First-principles data

1. InTeSe [P21/c]: r2SCAN+rVV10 average volume per atom 31 Å^3/atom
2. Ni6Pt5 [P1], no spin: r2SCAN meta-GGA average volume per atom 13 Å^3/atom
3. CsCl-type RuSi: r2SCAN meta-GGA average volume per atom 12 Å^3/atom
4. Ti3VC4 [R-3m]: r2SCAN meta-GGA average volume per atom 10 Å^3/atom
5. calcium platinum fluoride CaPtF6 [R-3]: r2SCAN+rVV10 average volume per atom 14 Å^3/atom [experimental value: volume 14.64 Å³/atom (diffraction)]
6. Ge3TeSe2 [P3m1]: rev-vdW-DF2 average volume per atom 24 Å^3/atom
7. ScCrTeO6 [P-31c]: r2SCAN+U average volume per atom 11 Å^3/atom
8. intermetallic TiFe5 [F-43m]: r2SCAN meta-GGA average volume per atom 13 Å^3/atom
9. barium niobium oxide Ba4Nb2O9 [P321]: HSE06 hybrid DFT average volume per atom 17 Å^3/atom
10. AgCu8B8C31N32 [Cm]: r2SCAN meta-GGA average volume per atom 16 Å^3/atom
11. hexagonal La2O2S: HSE06 hybrid DFT average volume per atom 20 Å^3/atom [experimental value: volume 19.70 Å³/atom (diffraction)]
12. zinc tin tantalum nitride Zn15SnTa8N24 [P1]: HSE06 hybrid DFT average volume per atom 13 Å^3/atom
13. chromium titanium selenide Cr2TiSe4 [C2/m]: r2SCAN meta-GGA average volume per atom 20 Å^3/atom
14. intermetallic TiTa8 [I4/mmm]: DFT (PBEsol) average volume per atom 18 Å^3/atom
15. gold silicide AuSi [Cmcm]: r2SCAN meta-GGA average volume per atom 22 Å^3/atom
16. Rb16K7Rh8SnCl48 [Cm]: HSEsol average volume per atom 32 Å^3/atom
17. wurtzite-stannite Cu2HgSiSe4: r2SCAN meta-GGA average volume per atom 23 Å^3/atom
18. LiTc3As2 [C2/m]: r2SCAN meta-GGA average volume per atom 16 Å^3/atom
19. Cs2Cd2O3 [P21/c]: r2SCAN meta-GGA average volume per atom 21 Å^3/atom
20. Zr8CO3 [C2/m]: r2SCAN meta-GGA average volume per atom 16 Å^3/atom
21. tantalum manganese boride Ta2MnB2 [P4/mbm]: r2SCAN meta-GGA average volume per atom 11 Å^3/atom
22. lanthanum aluminum rhodium oxide La24Al7RhO48 [Cm]: HSE06 hybrid DFT average volume per atom 16 Å^3/atom
23. KNaBi2Ti4O12 [R3]: r2SCAN meta-GGA average volume per atom 12 Å^3/atom
24. MnFeCo6 [Amm2]: r2SCAN meta-GGA average volume per atom 11 Å^3/atom